crystal  symmetry  case  method  remark  result  measured
La2Ni2GeSi  #99  copper atom occupying a silicon lattice site (Cu(Si)), 1 of 4 replaced  vdW-DF-cx  -  density of states within about 0.4 eV of the Fermi level 0.806 states/eV per atom  -
Cd7HgSe7Te  #156  neutral vacancy on the selenium sublattice (V(Se)) (site 5 of 7), 48-atom supercell, elemental reference states  DFT-r2SCAN  -  formation energy 3.23 eV  -
Sc2Rh5B2Ge  #127  silicon atom occupying a germanium lattice site (Si(Ge)), 1 of 4 replaced  DFT-r2SCAN  -  lattice constant a 9.128 Å; lattice constant c 3.138 Å; mean distance from the doped site to its 8 nearest neighbours 2.561 Å; change in volume per atom -0.507 %  -
Nb5Te4  #87  -  DFT-r2SCAN  -  lattice constant a 10.38 Å; lattice constant c 3.706 Å  a = 10.231, c = 3.719 Å (diffraction)
Cd3Hg2S4Te(010) surface  #44  film thickness 8.5 Å  DFT-PBEsol  -  calculated band gap 0.57 eV  -
Sr2B2S5  #1  neutral sulfur self-interstitial (S(i)), 36-atom supercell, elemental reference states  DFT-PBEsol  -  formation energy 0.12 eV  -
zinc-blende AlAs  F-43m  Ni substituting for Al, 1 in 16  DFT-PBEsol  doubtful  substitution energy 2.30 eV  -
CaAg2Ga2  P4/nmm  (100) surface, 6.4 Å film  DFT-PBEsol  -  surface energy 0.95 J/m²  -
Cu2InFeSe4(100) surface  #121  film thickness 14.1 Å  DFT-HSE06  -  largest spin moment on one atom 3.855 μB  -
B-Ta2O5  C2/c  -  DFT-HSE06  -  calculated band gap 4.64 eV  Ta2O5 (phase not stated): band gap = 4.0 eV
SrCuO2  Cmcm  Rb substituting for Sr, 12.5% Rb  DFT-r2SCAN  -  lattice constant a 3.662 Å; lattice constant b 16.24 Å; lattice constant c 3.899 Å; mean distance from the doped site to its 7 nearest neighbours 2.787 Å; change in volume per atom 1.705 %  -
Ga2GeSe(110) surface  #122  film thickness 4.0 Å  PET-OMAD-S (machine-learned potential)  -  surface energy 0.53 J/m²  -
rhombohedral Ba2BiTaO6  -  lithium atom occupying a tantalum lattice site (Li(Ta)), 1 of 4 replaced  DFT-PBEsol  doubtful  net spin moment of the cell 0.123 μB; largest spin moment on one atom 0.012 μB  -
La4GaSb  C2/c  neutral La-on-Sb antisite, 24-atom cell, from the pure elements  DFT-PBEsol  -  formation energy 3.16 eV  -
Mn3Ga2Al(100) surface  #65  film thickness 3.8 Å  DFT-HSE06  doubtful: it includes the strain energy of another functional's geometry  surface energy 0.89 J/m²  -
MgSn2(110) surface  #12  film thickness 12.3 Å  v2-sregTM  -  work function 3.72 eV  -
Sc2SbAsO6  Pm  -  DFT-r2SCAN  doubtful  hole mass (harmonic mean over directions) 1.812 m_e  -
PdCu5Zn6  Cmmm  -  DFT-PBEsol  -  density of states within about 0.4 eV of the Fermi level 0.290 states/eV per atom  -
TiTa2Te4  #12  -  optPBE-vdW  -  magnetic moment 0.16 μB per atom  -
Ca6O5F  #12  sulfur atom occupying an oxygen lattice site (S(O)) (site 3 of 3), 1 of 15 replaced  DFT-r2SCAN  -  density of states within about 0.4 eV of the Fermi level 0.200 states/eV per atom  -
YRh2Zn2(100) surface  #127  film thickness 10.8 Å  DFT (LDA)  -  density of states within about 0.2 eV of the Fermi level 0.488 states/eV per atom  -
MgZnIn4O8  #160  -  DFT-HSE06  -  calculated widest gap near the Fermi level 2.846 eV; calculated gap between filled and empty levels 2.846 eV  -
K2SCl4Br2  #87  -  SevenNet-l3i5 (machine-learned potential)  -  formation energy -0.96 eV per atom  -
Mg2Y3Au3Zn  #38  -  DFT-r2SCAN  -  density of states within about 0.2 eV of the Fermi level 0.677 states/eV per atom  -